- WHfS$_{4}$ (P$\bar{6}$m2): rev-vdW-DF2 V/N 19.7 Å^3/atom
- WCo$_{4}$Cu (F$\bar{4}$3m): SevenNet-l3i5 (machine-learned potential) V/N 11.6 Å^3/atom
- Ba$_{3}$Sc$_{2}$HfO$_{9}$ (P$\bar{3}$m1), biaxially strained by -1% in the (0001) plane: SevenNet-0 (machine-learned potential) V/N 14.8 Å^3/atom
- Pd$_{3}$Au$_{2}$Ga$_{2}$ (C2/m): HSE06 V/N 16.1 Å^3/atom
- arsenopyrite-type IrN$_{2}$, biaxially strained by -0.75% in the (100) plane: HSE06 V/N 9.0 Å^3/atom
- M'-YTaO$_{4}$ (P2/c): r2SCAN V/N 12.3 Å^3/atom [measured: volume = 12.21 Å³/atom (diffraction)]
- Mg$_{2}$ZrCu (P4/mmm): SevenNet-l3i5 (machine-learned potential) V/N 18.7 Å^3/atom
- Cu$_{2}$CdO$_{4}$ (I4$_{1}$/a): vdW-DF-cx V/N 10.8 Å^3/atom
- Ru$_{3}$Co (Imm2): HSE03 V/N 13.0 Å^3/atom
- AuCuSb (F-43m): OFR2 V/N 20.1 Å^3/atom
- Hf$_{2}$ZrTiSi$_{4}$ (Pm), -3% [100] uniaxial strain: SevenNet-0 (machine-learned potential) V/N 16.6 Å^3/atom
- HP1-SiS$_{2}$, -2.4% [001] uniaxial strain: vdW-DF-C09 V/N 21.9 Å^3/atom [measured: unstrained SiS2 (I-42d): volume = 21.34 Å³/atom (diffraction)]
- NaAlAg$_{2}$Cl$_{6}$ (R3), at 6 gigapascals: r2SCAN (remark: doubtful) V/N 19.5 Å^3/atom
- antiperovskite Sr$_{3}$SnO, biaxially strained by -2% in the (001) plane: LDA V/N 24.6 Å^3/atom
- BaLi$_{4}$Y$_{4}$ (I4/mmm): SevenNet-0 (machine-learned potential) V/N 30.5 Å^3/atom
- PtNi$_{2}$In (I$\bar{4}$m2): rMS-RPBEl V/N 13.9 Å^3/atom
- CHN (I4mm): PET-MAD-S 1.6+D3(BJ) (machine-learned potential) V/N 13.5 Å^3/atom
- CuGe4Se3Te2 (I4mm), at 4 GPa: PBEsol V/N 20.8 Å^3/atom
- HfMoZr$_{4}$N$_{6}$ (Pm), -1.2% [001] uniaxial strain: r2SCAN+rVV10 V/N 11.5 Å^3/atom
- SnGe$_{5}$S$_{3}$Te$_{3}$ (Cm): PET-OMat-S (machine-learned potential) V/N 26.3 Å^3/atom
- CrTi$_{2}$HfN$_{4}$ (Cmmm), +1% [010] uniaxial strain: PBEsol V/N 9.6 Å^3/atom
- In$_{4}$Ga$_{2}$Te$_{3}$Se$_{3}$ (P3m1), at 2 gigapascals: MACE-MPA-0+D3(BJ) (machine-learned potential) V/N 28.7 Å^3/atom
- TiTe$_{3}$ (P2$_{1}$/m): rev-vdW-DF2 V/N 26.9 Å^3/atom
- AgZn2GaS4 (Ama2): MACE-MPA-0 (machine-learned potential) V/N 21.3 Å^3/atom